crystal & symmetry & case & lab value & theory & remark & result \\
\hline
Ca2HgNBi & P4/mmm & - & - & PET-OMAD-S (machine-learned potential) & - & lowest zone-centre optic mode frequency (negative when imaginary) 28.54 cm⁻¹ \\
α-Ti & P6₃/mmc & shear strain of +1.8% between the [0001] and [112̄0] directions & unstrained Ti (P63/mmc): band gap 0 eV (a metal, no gap) & BEEF-vdW & - & calculated E_gap 0.00 eV \\
tetragonal lanthanum platinum silicide (LaPtSi) & I4₁md & - & - & r²SCAN & - & average volume per atom 22.2 Å³/atom \\
orthorhombic AgZrZnSn intermetallic & Pmmm & - & - & SOGGA & - & enthalpy of formation -0.37 eV/atom \\
AuAsO4 & I-4 & - & - & r²SCAN & - & average volume per atom 13.6 Å³/atom \\
BaCaAg2As2 & P-3m1 & - & - & LDA+SOC & - & C44 34.35 GPa; Poisson's ratio (Hill) 0.261; longitudinal sound velocity vl (polycrystalline) 4.143 km/s; polycrystalline shear wave velocity 2.357 km/s; Debye temperature from elastic constants 274.3 K \\
orthorhombic W₃Ta₂Mo₇ intermetallic & Immm & - & - & HISS & - & calculated E_gap 0.00 eV \\
cubic RhCu₂Al intermetallic & F4̄3m & - & - & r²SCAN & - & enthalpy of formation -0.41 eV/atom \\
MnReIr10 & C2/m & - & - & r²SCAN & - & enthalpy of formation -0.14 eV/atom \\
trigonal Ba₂SrZn₂ intermetallic & P3̄m1 & - & - & DFT-LDA & - & enthalpy of formation 0.12 eV/atom \\
orthorhombic LaRhPdAu intermetallic & Pmmm & - & - & PET-OMAD-S (machine-learned potential) & - & enthalpy of formation -0.55 eV/atom \\
cubic scandium aluminum oxide (Sc₃AlO) & Pm3̄m & - & - & GGA-PBEsol & - & density of states N(E) averaged over approximately EF ± 0.4 eV 0.640 states/eV per atom \\
rhombohedral nickel molybdenum fluoride (NiMoF₆) & R3̄ & - & - & r²SCAN & doubtful & average electron effective mass 7.36 m0 \\
Sc2CdGa3 & P3m1 & - & - & HSE & - & density of states N(E) averaged over approximately EF ± 0.2 eV 0.338 states/eV per atom \\
isoferroplatinum (FePt₃) & - & - & volume 14.42 Å³/atom (diffraction) & GGA-PBEsol & not the ground state & average volume per atom 14.4 Å³/atom \\
trigonal HfZr₄S₃Se₇ & P3m1 & +1% uniaxial deformation along [112̄0] & - & r2SCAN+D3(BJ) & - & calculated E_gap 0.65 eV \\
orthorhombic CsRbLi₄AsP & Pmm2 & - & - & PBEsol+D3(BJ) & - & average volume per atom 23.0 Å³/atom \\
LaAlSb2S6 & R3m & - & - & HSE06+D3(BJ) & - & average electron effective mass 0.34 m0 \\
rhombohedral lithium gold hydride (LiAuH₂) & R3̄m & +1.5% uniaxial deformation along [0001] & - & r²SCAN & - & strain energy 0.559 meV/atom; uniaxial stress σ (positive in tension) 1.252 GPa \\
trigonal HfTiSe₂Te₂ & P3m1 & -1% (0001) biaxial strain & - & HSE & - & calculated E_gap 0.00 eV \\
Cs2ZnCl4 & I4/mmm & - & - & HSE & - & calculated E_gap 4.84 eV \\
tetragonal Cu₂CaGeTe₄ & I4̄2m & - & - & GGA-PBEsol & doubtful: differences from other cells or methods may come from unequal k-meshes, smearings or other settings; without LO-TO splitting & highest-frequency Γ mode without LO–TO splitting 223 cm⁻¹ \\
tetragonal Ta₇Pt intermetallic & I4/mmm & -1.5% uniaxial deformation along [100] & - & r²SCAN & without LO-TO splitting & highest-frequency Γ mode without LO–TO splitting 193 cm⁻¹ \\
rhombohedral ruthenium nickel germanide (RuNi₂Ge₄) & R3̄m & - & - & GGA-PBEsol & - & bulk modulus 148 GPa \\